Calculated properties

Within DFT (PBEsol), CoPt in No. 129 is found to have a formation energy from the elements of -0.04 eV per atom. Experiment gives CoPt (P4/mmm) a formation enthalpy of -25 kJ/mol (thermochemical compilation).

GeO2 in C2/m was studied in r2SCAN meta-GGA, where its formation energy from the elements equals -1.82 eV per atom. In experiments on GeO2 (phase not stated), the formation enthalpy is -538 kJ/mol (298 K).

Ta3Ti2Tl3 in Amm2 was studied in optB88-vdW (remark: doubtful: it includes the strain energy of another functional's geometry), where its formation energy from the elements equals 0.41 eV per atom.

Within r2SCAN meta-GGA, Cs2K2Mg4SbAs3 in No. 107 is found to have a formation energy from the elements of -0.80 eV per atom.

HfNb2WC4 in No. 8 was studied in vdW-DF2, where its formation energy from the elements equals -0.51 eV per atom.

Within DFT (PBEsol), Sc5Si2Te2 in No. 64 is found to have a formation energy from the elements of -1.04 eV per atom.

Ta3Nb4Mn in No. 123 was studied in DFT (PBEsol), where its formation energy from the elements equals -0.01 eV per atom.

Within DFT (PBEsol), W5As4 in No. 87 is found to have a formation energy from the elements of -0.07 eV per atom.

Within MACE-MPA-0 (machine-learned potential), MgCN2 (magnesium carbodiimide) in No. 166 is found to have a formation energy from the elements of -0.70 eV per atom. Measurements on MgCN2 (R-3m) find a formation enthalpy of -61 kcal/mol, or -0.661 eV/atom (298 K).

Sr2ZrSnO6 in P21/c was studied in r2SCAN meta-GGA, where its formation energy from the elements equals -3.06 eV per atom.

CaIr2SiGe in No. 107 was studied in r2SCAN meta-GGA, where its formation energy from the elements equals -0.90 eV per atom.

Within PET-MAD-S 1.6 (machine-learned potential), Ta2MoGa in No. 123 is found to have a formation energy from the elements of -0.22 eV per atom.

Within MS2, CsRbLi2Cd2Te4 in No. 21 (remark: doubtful: it includes the strain energy of another functional's geometry) is found to have a formation energy from the elements of -0.92 eV per atom.

Within PBEsol+D3(BJ), Mg4ZnCdO6 in No. 5 (remark: doubtful: it includes the strain energy of another functional's geometry) is found to have a formation energy from the elements of -2.30 eV per atom.

Within MS0, PrFe2Si2 in No. 139 (remark: doubtful: it includes the strain energy of another functional's geometry) is found to have a formation energy from the elements of -0.49 eV per atom.

Within PET-OMat-S (machine-learned potential), AuAgSn2 in No. 11 is found to have a formation energy from the elements of -0.08 eV per atom.

Within SCAN+rVV10, Mo2Pd3 in I4/mmm (remark: doubtful: it includes the strain energy of another functional's geometry) is found to have a formation energy from the elements of -0.04 eV per atom.

Mg3RhAg2 in No. 123 was studied in r2SCAN meta-GGA, where its formation energy from the elements equals -0.32 eV per atom.

Tl2MnBr2Cl4 in No. 139 was studied in DFT-LDA, where its formation energy from the elements equals -1.06 eV per atom.

Within PET-OMat-S (machine-learned potential), MnRhPtAl in No. 216 is found to have a formation energy from the elements of -0.72 eV per atom.

Within MACE-MPA-0 (machine-learned potential), Ag2Al2STe3 in No. 5 is found to have a formation energy from the elements of -0.46 eV per atom.

A sheet of TiNbMoS6 was studied in SCAN, where its formation energy from the elements equals -1.11 eV per atom.

Within PET-OMat-S (machine-learned potential), Y5Ir2Sb in No. 140 is found to have a formation energy from the elements of -0.83 eV per atom.

CaYPt4In2 in P-6m2 was studied in HSE06 hybrid DFT (remark: doubtful: it includes the strain energy of another functional's geometry), where its formation energy from the elements equals -0.98 eV per atom.